{"compound": "NdInOSe2", "space_group": "P4/nmm", "method": "HSE06 hybrid DFT", "mean atomic volume [Å^3/atom]": 22}
{"compound": "ordered W0.5Mo0.5O3", "space_group": "R3m, No. 160", "system": "+2% uniaxial strain along [0001]", "method": "HSE06 hybrid DFT", "mean atomic volume [Å^3/atom]": 14}
{"compound": "B2 MnPd", "system": "-2% biaxial strain in the (110) plane", "method": "DFT-LDA", "remark": "not the ground state", "mean atomic volume [Å^3/atom]": 14, "lab value": "unstrained MnPd (Pm-3m): volume = 15.63 Å³/atom (diffraction)"}
{"compound": "La4O4TeS", "space_group": "Cmmm, No. 65", "method": "r2SCAN meta-GGA", "mean atomic volume [Å^3/atom]": 21}
{"compound": "BeBiO3", "space_group": "R3", "method": "MACE-MPA-0+D3(BJ) (machine-learned potential)", "mean atomic volume [Å^3/atom]": 12}
{"compound": "KIF2", "space_group": "P63/mmc", "system": "-3% biaxial strain in the (10-10) plane", "method": "HSE06 hybrid DFT", "mean atomic volume [Å^3/atom]": 26}
{"compound": "MgCd2HgTe4", "space_group": "Pm, No. 6", "system": "at 6 GPa", "method": "PBE0", "mean atomic volume [Å^3/atom]": 31}
{"compound": "ordered AlAs0.6Sb0.4", "space_group": "R3m, No. 160", "method": "GGA-PBEsol", "mean atomic volume [Å^3/atom]": 25}
{"compound": "InGaP2", "space_group": "P3m1", "method": "GGA-PBEsol", "mean atomic volume [Å^3/atom]": 23}
{"compound": "MgGa2SnN4", "space_group": "Pmm2, No. 25", "method": "r2SCAN meta-GGA", "mean atomic volume [Å^3/atom]": 13}
{"compound": "AuNi2Zn", "space_group": "I-4m2, No. 119", "method": "r2SCAN meta-GGA", "mean atomic volume [Å^3/atom]": 13}
{"compound": "LiNbRhIn", "space_group": "F-43m", "method": "PBE0", "mean atomic volume [Å^3/atom]": 15}
{"compound": "iridium", "method": "rMS-RPBEl", "mean atomic volume [Å^3/atom]": 14, "lab value": "volume = 14.15 Å³/atom (diffraction)"}
{"compound": "ordered BCl1.5I1.5", "space_group": "P-6, No. 174", "system": "at 0.5 GPa", "method": "rVV10", "mean atomic volume [Å^3/atom]": 32}
{"compound": "Cs2NaGaCl6", "space_group": "Fm-3m, No. 225", "method": "GGA-PBEsol", "mean atomic volume [Å^3/atom]": 27}
{"compound": "Sn3SeTe2", "space_group": "P-3m1, No. 164", "method": "WC", "mean atomic volume [Å^3/atom]": 30}
{"compound": "TiRuPdPt", "space_group": "Pmmm, No. 47", "method": "BEEF-vdW", "mean atomic volume [Å^3/atom]": 15}
{"compound": "Ba3Ti2S6", "space_group": "I4/mmm", "method": "MACE-MPA-0 (machine-learned potential)", "mean atomic volume [Å^3/atom]": 26}
{"compound": "Ga3AlN2P2", "space_group": "Cm, No. 8", "system": "+0.75% uniaxial strain along [010]", "method": "r2SCAN meta-GGA", "mean atomic volume [Å^3/atom]": 15}
{"compound": "CN", "space_group": "Pnnm", "method": "PBEsol+D3", "mean atomic volume [Å^3/atom]": 6}
{"compound": "Co4Sb3AsS4", "space_group": "P1", "method": "HSE06 hybrid DFT", "mean atomic volume [Å^3/atom]": 16}
{"compound": "LaCuPt2Zn2", "space_group": "Cccm, No. 66", "method": "GGA-PBEsol", "mean atomic volume [Å^3/atom]": 17}
{"compound": "K4SeSO6", "space_group": "P3m1, No. 156", "system": "-1% biaxial strain in the (0001) plane", "method": "DFT-LDA", "mean atomic volume [Å^3/atom]": 17}
{"compound": "TaTi2Ni6Al3", "space_group": "Immm, No. 71", "method": "GGA-PBEsol", "mean atomic volume [Å^3/atom]": 13}